Computed values

crystal & space group & case & method & average volume per atom [Å³ per atom] & expt. \\
\hline
PdNi$_{3}$Ge$_{2}$Si$_{2}$ & Pm, No. 6 & - & GGA-PBEsol & 13.2 & - \\
In$_{2}$AlN$_{2}$As & P3m1, No. 156 & - & SevenNet-0 (machine-learned potential) & 17.2 & - \\
Li$_{3}$Mn$_{3}$SbO$_{8}$ & C2/m, No. 12 & - & MACE-MPA-0 (machine-learned potential) & 11.2 & - \\
Ge2BiGaSe5 & P3m1 & - & rev-vdW-DF2 & 24.0 & - \\
Ca2MgF6 & P-3m1 & - & GGA-PBE & 12.8 & - \\
InGaN2 & P-4m2 & - & LDA & 12.9 & - \\
Cd3SSeTe & P3m1 & - & PET-OMat-S (machine-learned potential) & 30.7 & - \\
NiBi$_{2}$SnO$_{6}$ & R3, No. 146 & - & SevenNet-0 (machine-learned potential) & 13.6 & - \\
Ge$_{2}$Ga$_{2}$Te$_{5}$ & P-3m1, No. 164 & - & rVV10 & 28.6 & - \\
KLaZr$_{2}$O$_{6}$ & P4/mmm, No. 123 & 2.5 GPa & GGA-PBE & 14.2 & - \\
Lu2NiSi3 & Pnnm & - & GGA-PBE & 17.3 & - \\
Ni2PdCuSn4 & P2/m & - & r²SCAN & 18.2 & - \\
ordered Mg$_{0.8}$Zn$_{0.2}$S & I4/m, No. 87 & - & GGA-PBE & 17.6 & - \\
CdSiN$_{2}$ & R3m, No. 160 & - & vdW-DF-C09 & 12.3 & - \\
Pt3Ga7 & Im-3m & - & PET-OMAD-S (machine-learned potential) & 16.8 & - \\
NbWCo$_{6}$ & P-6m2, No. 187 & moments aligned ferromagnetically & GGA-PBE & 11.7 & - \\
wolframite-type zinc tungstate & - & - & PET-OMat-S+D3(BJ) (machine-learned potential) & 11.3 & volume = 11.03 Å³/atom (diffraction) \\
ordered In$_{0.5}$Ga$_{0.5}$P & Pmn2$_{1}$, No. 31 & (001) plane strained biaxially by -1.5% & GFN1-xTB (tight binding) & 23.7 & - \\
SrDyMn$_{4}$O$_{7}$ & C2, No. 5 & - & PBE+U & 14.3 & - \\
L10 NiCu & - & - & EAM (force field) & 11.3 & - \\
Ba$_{2}$SrTi$_{3}$O$_{9}$ & P4/mmm, No. 123 & uniaxial [100] strain of -4.5% & GGA-PBEsol & 12.0 & - \\
TiCu & P3m1, No. 156 & - & EAM (force field) & 15.3 & TiCu (P4/mmm): volume = 14.08 Å³/atom (diffraction) \\
InGa$_{2}$As$_{2}$Sb & I-4m2, No. 119 & - & GGA-PBEsol & 26.5 & - \\
BaMnPAs & I4/mmm, No. 139 & 1 GPa & GGA-PBEsol & 21.8 & - \\